{"formula": "RbCrS2", "sg": "C2/c", "case": "on the lattice of RbCrSe2", "xc": "HSE06", "remark": "doubtful: it relaxed to a cell whose proportions differ from the given one's by over 8%", "total magnetic moment per atom [μB/atom]": 0.00}
{"formula": "FeNi2Ga", "sg": "P4/mmm, #123", "case": "under 5 GPa", "xc": "r2SCAN", "remark": "doubtful", "orbital magnetic moment of the most magnetic element [μ_B]": 0.046}
{"formula": "AuCl3 (gold(III) chloride)", "sg": "P21/c, #14", "case": "under 8 GPa", "xc": "rev-vdW-DF2", "cell volume per atom [Å³/atom]": 20.1, "experiment": "AuCl3 (P21/c) at ambient pressure: volume = 26.81 Å³/atom (diffraction)"}
{"formula": "Sr2TeCl2", "sg": "R-3m, #166", "xc": "SCAN+rVV10", "cell volume per atom [Å³/atom]": 33.3}
{"formula": "K2NiPbO4", "sg": "P2/m, #10", "case": "AFM, alternating (100) planes", "xc": "r2SCAN", "total magnetic moment per atom [μB/atom]": 0.00}
{"formula": "HfPt7", "sg": "I4/mmm, #139", "xc": "GFN1-xTB (tight binding)", "lowest ω_opt(Γ) (< 0 if imaginary) [cm^-1]": 51.19}
{"formula": "MoP2 (molybdenum diphosphide)", "sg": "Pa-3, #205", "xc": "r2SCAN", "enthalpy of formation [eV/atom]": 0.09}
{"formula": "C5H12Se4", "sg": "I-4", "xc": "DD-RSH-CAM", "calculated band-gap energy [eV]": 6.17}
{"formula": "Cu3Ag", "sg": "I4/mmm", "case": "on the lattice of Cu3In", "xc": "r2SCAN", "remark": "doubtful", "average vF [10⁵ m/s]": 11.24}
{"formula": "Au4Ni", "sg": "I4/mmm", "xc": "LDA", "cell volume per atom [Å³/atom]": 15.2}
{"formula": "Fe2Ni5Pd5", "sg": "Pmm2, #25", "case": "Pmm2 ordered phase, 67% dissimilar pairs", "xc": "EAM (force field)", "cell volume per atom [Å³/atom]": 12.9}
{"formula": "Hf2WSi3C6", "sg": "P3m1", "xc": "r2SCAN", "enthalpy of formation [eV/atom]": -0.06}